Within PBEsol, MoRuCu (I4mm) is found to have a density of states N(E) averaged over approximately E_F ± 0.2 eV of 0.917 states/eV per atom and a mean Fermi speed of 2.506 10⁵ m/s. Measurements on CoTi (Pm-3m) find a band gap of 0 eV (a metal, no gap). CsCl-type CoTi was studied in HSE03 (remark: doubtful), where its calculated band gap E_g equals 0.00 eV. Within MACE-MPA-0 (machine-learned potential), Zr3SiO8 (I-42m, #121) is found to have an enthalpy of formation of -3.35 eV per atom. Within MACE-MPA-0 (machine-learned potential), Ir4N (Pm-3m, #221) is found to have a longitudinal sound velocity v_l (polycrystalline) of 4.440 km/s, a S-wave velocity of the polycrystalline material of 2.090 km/s and a θ_D from elastic constants of 299.6 K. Within PBEsol+D3, AlIn6Sb7 (R3m, #160) (uniaxial strain ε = +1% along [0001]) is found to have an energy difference ΔE with respect to the unstrained lattice of 0.766 meV per atom and a uniaxial tensile stress (negative in compression) of 0.729 GPa. Ag2Pd5Se (I4mm, #107) (at the lattice parameters of Pd5Ag2Te) was studied in PBEsol, where its bulk elastic modulus equals 124 GPa. Within HSE06, Na2YLaO4 (P2/m) is found to have a calculated band gap E_g of 5.38 eV. Within PET-MAD-S 1.6 (machine-learned potential), Al2CuRuCo (P4mm, #99) is found to have a mean atomic volume of 12.3 Å^3/atom. C6H10INPbS2 (P-1) was studied in PET-OMAD-S+D3(BJ) (machine-learned potential), where its enthalpy of formation equals -0.22 eV per atom. AgGaTe2 (Amm2) (-2.4% uniaxial strain along [010]) was studied in r2SCAN, where its density of states N(E) averaged over approximately E_F ± 0.4 eV equals 0.234 states/eV per atom, its energy difference ΔE with respect to the unstrained lattice equals 1.861 meV per atom and its uniaxial tensile stress (negative in compression) equals -0.847 GPa. Within r2SCAN, Au4In2SbAs (I4/mmm, #139) is found to have a mean atomic volume of 22.1 Å^3/atom. Nb2Mg4Se9 (P63/m, #176) was studied in PBEsol, where its enthalpy of formation equals -0.87 eV per atom. Pb5GeSe3S3 (P4/mmm, #123) was studied in PBEsol, where its mean atomic volume equals 26.1 Å^3/atom. Within mBEEF, Ni5CoTe8 (F-43m, #216) is found to have a density of states N(E) averaged over approximately E_F ± 0.4 eV of 0.592 states/eV per atom. Experiment gives BaSiO3 (amorphous) a formation enthalpy of -376 kcal/mol (298 K, glassy). Within GAM, cubic perovskite BaSiO3 is found to have an enthalpy of formation of -2.06 eV per atom. AuAgK2S2 (P-6m2, #187) (P-6m2 configuration, 0% heteroatomic pairs) was studied in HSE06, where its calculated band gap E_g equals 0.23 eV. In the lab, unstrained Y4Ba3O9 (R3) shows a band gap of 5.59 eV (powder, diffuse reflectance). Y4Ba3O9 (R3, #146) (biaxial ε_∥ = +2.4%, (0001) plane) was studied in HSE06, where its calculated lowest direct band-gap energy E_dir equals 4.767 eV. ZnIrLaCa (Amm2, #38) (uniaxial strain ε = -1.5% along [001]) was studied in HSE06, where its mean atomic volume equals 24.8 Å^3/atom. AlIn4PSb4 (R3m, #160) was studied in PET-OMAD-S (machine-learned potential), where its Hill-averaged shear modulus G_H equals 21.50 GPa, its Hill-averaged Young's modulus equals 55.92 GPa, its elastic stiffness coefficient c11 equals 78.66 GPa, its elastic stiffness coefficient c12 equals 30.85 GPa, its elastic stiffness coefficient c13 equals 28.87 GPa and its elastic stiffness coefficient c33 equals 86.34 GPa. Within PBEsol, Ni5Co2Ru2 (C2/m, #12) is found to have a mean atomic volume of 11.1 Å^3/atom. LaZrN2 (R-3m) was studied in SG4, where its mean atomic volume equals 14.2 Å^3/atom. Within PBEsol, Pt5NiZn4 (P4/mmm) is found to have an enthalpy of formation of -0.45 eV per atom. Within r2SCAN, Cu8Ru (I4/mmm, #139) is found to have an enthalpy of formation of 0.13 eV per atom. WOCl4 (I4) was studied in r²SCAN+rVV10, where its elastic stiffness coefficient c44 equals 11.79 GPa and its Poisson's ratio ν_H in the Hill approximation equals 0.220. Within PET-MAD-S 1.6+D3(BJ) (machine-learned potential), ZnAs2F12 (P-1, #2) is found to have a mean atomic volume of 11.9 Å^3/atom. C18H4Cl4As4S4 (P-1, #2) (uniaxial strain ε = +3% along [001]) was studied in HSE12s+SOC, where its calculated band gap E_g equals 1.34 eV. Within PBEsol, IrUSi (Pnma, #62) (biaxial ε_∥ = +1.5%, (001) plane) is found to have a mean atomic volume of 17.5 Å^3/atom. Within r2SCAN, MgZr2ScRu2 (P4/mmm) is found to have a mean atomic volume of 18.7 Å^3/atom. Within r²SCAN+D3(BJ), SnIrTe4 (P2/m, #10) is found to have a mean atomic volume of 27.2 Å^3/atom. Pd3Nb2S8 (P-3m1) was studied in PET-MAD-S 1.6+D3(BJ) (machine-learned potential), where its mean atomic volume equals 23.1 Å^3/atom. Within HSE06, A15 Nb3Al (Pm-3n) (-1.5% uniaxial strain along [001]) is found to have a density of states N(E) averaged over approximately E_F ± 0.2 eV of 1.045 states/eV per atom, an energy difference ΔE with respect to the unstrained lattice of -1.723 meV per atom and a uniaxial tensile stress (negative in compression) of -0.543 GPa. Within PBEsol+DMFT, MoPd2 (Immm) is found to have a largest persistent d-electron local moment in the paramagnet of 0.179 Bohr magnetons, a maximum short-time (τ = 0) d-shell moment of 1.841 Bohr magnetons and a quasiparticle mass enhancement of 1.151.